Calculated properties

| Formula | Space group | Case | experiment | Functional | Remark | Result |
|---|---|---|---|---|---|---|
| tetragonal bilayer strontium ruthenate | - | - | volume 12.96 Å³/atom (diffraction) | r2SCAN meta-GGA | - | volume 13 Å³ per atom |
| K2SnSe3 | P-1 | - | - | strained cells' levels (r2SCAN, without spin-orbit coupling) | - | electrons' deformation potential 0.9 eV |
| CaCoSi2O6 | C2/c | - | - | PBEsol+DMFT at 600 K with no U on the anions, paramagnetic, at long wavelengths | - | long-wave refractive index by DMFT 1.799 |
| hexagonal KZnSb | P-6m2, hexagonal | - | - | HSE06 with spin-orbit coupling where it matters, at 300 K | - | density-of-states mass of the electrons in HSE06 0.37 mₑ |
| tetragonal Ti$_6$ON$_2$ | P4$_2$/mnm, tetragonal | - | - | r2SCAN meta-GGA | - | density 4.99 g/cm³; energy above competing phases 11 meV/atom; cohesive energy 6.13 eV/atom; states at Fermi level 0.41 per eV per atom |
| tetragonal TiWRe | P4mm, tetragonal | - | - | Meep, on r2SCAN | - | wire-grid extinction ratio at 248 nm 34.7 dB; wire-grid transmittance at 248 nm 54 % |
| Ga2C4As2N2H16Se7 | C2/c | - | - | r2SCAN+rVV10 | - | volume 14 Å³ per atom |
| hexagonal Hf$_3$Al | P6$_3$/mmc, hexagonal | - | - | r2SCAN meta-GGA | - | density 11.52 g/cm³; energy above competing phases 18 meV/atom; cohesive energy 5.91 eV/atom; states at Fermi level 0.53 per eV per atom |
| tetragonal ordered Hf$_{0.5}$Zr$_{0.5}$N | P4/mmm, tetragonal | (210) face | - | r2SCAN meta-GGA | - | surface energy 2.1 J/m² |
| monoclinic GeSiS$_3$ | C2/m, monoclinic | - | - | r2SCAN+rVV10 | - | bulk modulus 28 GPa |
| tetragonal Zn$_2$GaPN$_4$ | I-4, tetragonal | - | - | r2SCAN meta-GGA | - | formation energy -0.6 eV per atom |
| monoclinic Er$_2$Mn$_2$Si$_2$C | C2/m, monoclinic | - | - | r2SCAN meta-GGA | - | volume 16 Å³ per atom |
| chalcopyrite copper gallium telluride | - | - | thermal conductivity 0.064 W/(cm K), or 6.4 W/(m K) (chalcopyrite) | Boltzmann equation in the hybrid HSE06 | - | share of the lattice thermal conductivity that is tunnelling between modes at 300 K by the Boltzmann equation in HSE06 1.00 %; ratio of the best direction's lattice thermal conductivity to the worst's at 300 K by the Boltzmann equation in HSE06 1.05; lattice thermal conductivity in its worst direction at 300 K by the Boltzmann equation in HSE06 9.78 W/(m K); mean width of the phonons, as a share of their frequency, at 300 K by the Boltzmann equation in HSE06 1.10 %; mean lattice thermal conductivity in HSE06 at 300 K 9.9 W/(m K) |
| rock-salt lead polonide | - | - | - | HSE06 hybrid DFT | - | theoretical least direct gap 0.70 eV; theoretical band gap with spin-orbit coupling 0.00 eV |
| Cu2SiTe3 | Cc | - | - | HSE06 with spin-orbit coupling where it matters, at 300 K | - | density-of-states mass of the electrons in HSE06 0.42 mₑ |
| GaAlN2 | P3m1 | bands: hse06, direction: fastest, kelvin: 300, field: 300, length: 50, alpha: 0.52 | - | ensemble Monte Carlo (on r2SCAN's valleys corrected by HSE06, with an input set by hand) | with an input chosen by hand | maximum drift velocity of electrons 2.79 10⁷ cm/s; field at which electrons reach 90% of their maximum velocity 210 kV/cm; field at the electrons' peak velocity 310 kV/cm; fall of the electrons' velocity between the field of its maximum and twice that field 31 %; drift velocity of electrons at 300 kV/cm 2.79 10⁷ cm/s; mean energy of electrons at 300 kV/cm 0.414 eV |
| monoclinic antimony phosphate (SbPO$_4$) | P2$_1$/m, monoclinic | (001) face | - | r2SCAN+rVV10 | - | ionization energy 6.6 eV |
| Zr6AlC4 | Cmcm | - | - | r2SCAN, quasi-harmonic to first order | - | mean linear thermal expansion at 300 K by r2SCAN 6.0 10⁻⁶/K; mean linear thermal expansion from 300 to 1000 K by r2SCAN 6.9 10⁻⁶/K; mean Grüneisen parameter at 300 K by r2SCAN 1.36; thermal pressure coefficient at 300 K by r2SCAN 2.98 MPa/K |
| orthorhombic Au$_2$GeO$_3$ | Cmc2$_1$, orthorhombic | - | - | r2SCAN meta-GGA | - | shear modulus 15 GPa; Young's modulus 39 GPa |
| Cu2InAlS4 | I-4 | - | - | a thermal average over PBEsol's bands (fitted to HSE06's, with spin-orbit coupling) | - | holes' conductivity mass on HSE06's bands 1.640 mₑ |
| orthorhombic Th$_2$Cu$_5$Al$_5$ | Pmmm, orthorhombic | - | - | r2SCAN meta-GGA | - | magnetic moment 0.0 μB per atom |
| orthorhombic barium nitridoborate (Ba$_3$B$_2$N$_4$) | P2$_1$2$_1$2$_1$, orthorhombic | - | - | GLLB-SC | - | theoretical excess of the least direct gap over the band gap in GLLB-SC 0.15 eV |
| rhombohedral NaSr$_3$IrO$_6$ | R-3c, rhombohedral | - | - | r2SCAN meta-GGA | without spin-orbit coupling | theoretical band gap 0.0 eV |
| Cu3Au-type MnPt$_3$ | - | - | - | GGA-PBEsol | - | mean spin polarisation of a current that phonons alone scatter 50 %; largest spin polarisation along any direction of a current that phonons alone scatter 50 %; size of the mean spin polarisation of a current that phonons alone scatter 50 %; phonon-limited resistivity at 300 K along the best direction 7.65 μΩ cm |